Simulation summary

monoclinic N1 Ni2 Sn2 Sr2(010) in C2/m, 4.2-Å-thick slab
functional: PBEsol+DMFT
maximum long-time d-shell magnetic moment in the paramagnetic phase: 0.128 μ_B
max. d-shell μ<sub>inst</sub>: 1.040 μ_B
QP mass enhancement: 1.239

tetragonal Al2 Se3 in I4<sub>1</sub>md, neutral selenium vacancy (V<sub>Se</sub>) (2-fold site), 30-site supercell
functional: DFT-HSE06
calculated largest E<sub>g</sub> near the Fermi energy: 1.553 eV
calculated electronic gap between occupied and empty levels: 1.553 eV
experimental value: undoped Al2 Se3 (wurtzite, P63mc): band gap 3.1 eV (298 K)

TaNiGa in P-62m, (10-10) surface, 10.9 Å film
functional: HISS
calculated band gap E<sub>g</sub>: 0.0 eV

Cu3PSe4 in Pmn21, Cd substituting for Cu (site 1 of 2), 1 in 12
functional: DFT-r2SCAN
calculated largest E<sub>g</sub> near the Fermi energy: 0.216 eV
calculated electronic gap between occupied and empty levels: 0.000 eV
experimental value: undoped Cu3PSe4 (Pmn21): band gap 1.35 eV (optical band gap)

hexagonal In3 Pd2 Sc3(10-10) in P-62m, 19.2-Å-thick slab
functional: DFT-HSE06
remark: doubtful: it includes the strain energy of another functional's geometry
surface energy γ: 1.5 J/m²

tetragonal Al1 Ga4 Ni1 in I4/mcm, indium replacing gallium (In<sub>Ga</sub>), 1 out of 16
functional: DFT-PBEsol
remark: doubtful
density of states within about 0.4 eV of the Fermi energy: 0.232 states/eV per atom

trigonal Hf5 S3 Se5 Te2 in P3m1, neutral sulfur on the selenium site (S<sub>Se</sub>) (site 5 of 5), 45-atom cell, chemical potentials of the pure elements
functional: r2SCAN+rVV10
defect formation enthalpy ΔH<sub>f</sub>: -0.5 eV

rhombohedral Cr1 Hf2 Mo3 in R-3m
functional: DFT (LDA)
density of states within about 0.4 eV of the Fermi energy: 0.669 states/eV per atom